Simulation summary

## cesium rubidium oxide (CsRbO2) (Imm2), (100)-oriented surface, 8.4 Å thick film
r2SCAN results
electron affinity: 0.55 eV

## 3R-MoSe2, sheet, 1-layer
revTPSS results
electron affinity: 3.81 eV

## tungsten sulfide (WS2), sheet
PBE results
electron affinity: 3.70 eV

## CdZnTe2 (P3m1), (11-20) surface, 6.8 Å film
PBE results
electron affinity: 3.57 eV

## Al2PSb (11-20) (R3m), 8.2 Å thick film
PBEsol results
electron affinity: 4.33 eV

## Al6SbP2As3 (10-10) (P31m), 18.1 Å thick film
LAK results
electron affinity: 3.58 eV

## zinc-blende CdS (F-43m), (110) surface, 6.2 Å film
SCAN results
electron affinity: 4.03 eV
measured: CdS (P63mc): electron affinity 4.8 eV (single crystal, photoemission)

## InGa2As2Sb (11-20) (P3m1), 4.3 Å thick film
PBEsol results
electron affinity: 3.60 eV

## Mg2AsCl (11-20) (R3m), 4.4 Å thick film
HSE06 results
electron affinity: 3.42 eV

## TiSiO4 (010) (Cmmm), 9.5 Å thick film
r2SCAN results
electron affinity: 6.83 eV

## W2S3Te (Pmn21), sheet, 1-layer
r2SCAN+rVV10 results
remark: doubtful
electron affinity: 3.29 eV

## orthorhombic AgInS2 (010), 4.1 Å thick film
HSE06@PBE results
electron affinity: 3.71 eV

## ScAlN2 (P4/mmm), (110) surface, 10.7 Å film
HSEsol results
electron affinity: 1.90 eV

## magnesium zinc oxide (MgZnO2) (R-3m), (11-20)-oriented surface, 4.5 Å thick film
r2SCAN results
electron affinity: 4.07 eV

## Al3Ga5Te2Se2S4, sheet
RPBE results
remark: doubtful
electron affinity: 3.45 eV

## MgSiN2 (11-20) (P3m1), 9.3 Å thick film
PBEsol results
electron affinity: 3.00 eV

## orthorhombic GeSe, sheet, 3-layer stack
r2SCAN results
electron affinity: 3.61 eV
measured: GeSe (Pnma): electron affinity 4.27 eV (ionisation energy less the band gap)

## gallium indium arsenide (GaIn3As4) (R3m), (11-20)-oriented surface, 6.5 Å thick film
PBE results
electron affinity: 4.43 eV

## thallium oxide (Tl2O) (R-3m), sheet, 4-layer stack
rev-vdW-DF2 results
electron affinity: 4.05 eV

## LaH2F (11-20) (P6/mmm), 4.1 Å thick film
r2SCAN results
electron affinity: 1.39 eV

## BiSbSe3 (R3m), sheet, 1 layer
r2SCAN+D3(BJ) results
remark: doubtful
electron affinity: 4.83 eV

## wurtzite GaN (P63mc), (10-10) surface, 11.2 Å film
SCAN results
electron affinity: 4.21 eV
measured: electron affinity 4.06 eV ((10-10) face, scanning tunnelling spectroscopy in vacuum)

## gallium arsenide (GaAs), (110)-oriented surface, 16.3 Å thick film
PBE results
electron affinity: 4.19 eV
measured: electron affinity 4.07 eV (single crystal, (110) face, photoelectric threshold minus gap)

## MgTiNi2Bi2 (R3m), (11-20) surface, 8.6 Å film
PBE results
electron affinity: 3.71 eV